Computed values

Formula	Symmetry	Case	observed	Functional	Remark	Result
cubic Al5S8Zn	F-43m, cubic	S-site Se (next to 3 Al and 1 Zn), 1-in-32 replacement	-	r2SCAN+SOC	-	substitution energy 0.62 eV
hexagonal FePd12Ti3	P-6m2, hexagonal	-	-	optPBE-vdW	-	density of states N(E) averaged over approximately E_F ± 0.4 eV 0.590 states/eV per atom; spin polarisation in the vicinity of the Fermi level -22.89 %; largest local spin magnetic moment μ_spin 3.332 μB
monoclinic BaCdCs2HgS4	Cm, monoclinic	-	-	SCAN0	-	calculated band gap 3.23 eV
monoclinic Nb2O6Y	C2/m, monoclinic	(010) surface plane, film thickness 3.8 Å	-	r2SCAN	-	electron work function 3.60 eV
trigonal ordered Ga0.25Al0.75As0.5Sb0.5	P3m1, trigonal	(11-20) surface plane, film thickness 8.3 Å	-	HSE06	-	calculated minimum direct band gap 2.007 eV
hexagonal BiPTi2	P6_3/mmc, hexagonal	-	-	r2SCAN+SOC	doubtful: it includes the strain energy of another functional's geometry	formation enthalpy -0.84 eV/atom
rhombohedral AuBa2N	R-3m, rhombohedral	(11-20) surface plane, film thickness 10.0 Å	-	r2SCAN	-	electron affinity (EA) 1.97 eV
tetragonal Pt5Ru	P4/mmm, tetragonal	-	-	SevenNet-l3i5 (machine-learned potential)	without LO-TO splitting	highest phonon wavenumber at q = 0 (without LO–TO splitting) 225 1/cm
trigonal Ba3NiO9Ru2	P-3m1, trigonal	Ru-site Mn, 1-in-4 replacement	-	HSE06	not the ground state	density of states N(E) averaged over approximately E_F ± 0.4 eV 0.122 states/eV per atom; spin polarisation in the vicinity of the Fermi level 97.20 %; total spin magnetic moment of the cell 15 μB; largest local spin magnetic moment μ_spin 2.724 μB
trigonal Co3NiPt2Si3	P3m1, trigonal	(11-20) surface plane, film thickness 3.8 Å	-	PBEsol	-	density of states N(E) averaged over approximately E_F ± 0.2 eV 0.949 states/eV per atom; spin polarisation in the vicinity of the Fermi level -48.38 %; largest local spin magnetic moment μ_spin 1.463 μB
NbWAl10	P312	-	-	SCAN	-	density of states N(E) averaged over approximately E_F ± 0.4 eV 0.383 states/eV per atom
orthorhombic Ba2CuO3	Immm, orthorhombic	Ba-site Y, 1-in-10 replacement	-	r2SCAN	doubtful: a missing or small moment may come from starting with too little spin, or none	substitution energy -2.01 eV
Mn3FeCoPd2Ni	C2/m	-	-	HSE06	-	net magnetic moment μ 2.41 μB per atom
rhombohedral Ge13Sn	R3m, rhombohedral	neutral H at an interstitial site, 42 atoms per supercell	-	r2SCAN	-	maximum change in position of a host atom 0.506 Å
Bi2I2SSe	-	I-site Te (site 2 of 2) in a sheet, 1-in-12 replacement	-	BLYP	-	total spin magnetic moment of the cell 0.999 μB; largest local spin magnetic moment μ_spin 0.406 μB
tetragonal In2S2Te	I4_1md, tetragonal	-	-	vdW-DF3-opt2	-	calculated largest gap near E_F 1.404 eV; calculated E_gap (HOMO-LUMO) 1.404 eV
tetragonal MgP2Pd5Sr	P4/mmm, tetragonal	neutral native Mg interstitial, 36-atom cell, μ_i = μ_i(pure element)	-	LDA	doubtful: it includes the strain energy of another functional's geometry	E_f 1.84 eV
hexagonal CoMg2Sn	P6_3/mmc, hexagonal	(0001) surface plane, film thickness 8.6 Å	-	N12	-	density of states N(E) averaged over approximately E_F ± 0.2 eV 0.473 states/eV per atom
rhombohedral PbHfO3 (lead hafnium oxide)	R-3, rhombohedral	-	PbHfO3 (perovskite, Pbam): band gap 3.4 eV (optical measurement)	HSE06	doubtful: it relaxed to a cell whose proportions differ from the given one's by over 8%	calculated band gap 4.13 eV
rhombohedral Mg2STe6Zn5	R3m, rhombohedral	-	-	HSE06	-	calculated largest gap near E_F 1.404 eV; calculated E_gap (HOMO-LUMO) 1.404 eV
monoclinic ordered ZnSe0.5Te0.5	Cm, monoclinic	Te-site Br (site 2 of 3), 1-in-9 replacement	-	r2SCAN+D3(BJ)-ATM	doubtful	substitution energy 0.92 eV
tetragonal Pt2ScZn	P4/mmm, tetragonal	neutral Sc monovacancy, 32 atoms per supercell	-	r2SCAN	-	avg. 1NN radial relaxation around the defect (+ outward, − inward) -0.009 Å; maximum change in position of a host atom 0.185 Å
cubic PdTiZn2	F-43m, cubic	(110) surface plane, film thickness 4.3 Å	-	rMS-RPBEl	doubtful	density of states N(E) averaged over approximately E_F ± 0.2 eV 0.867 states/eV per atom
tetragonal Ga2Te5 (digallium pentatelluride)	I4/m, tetragonal	(101) surface plane, film thickness 10.3 Å	-	r2SCAN	-	surface energy γ 0.29 J/m2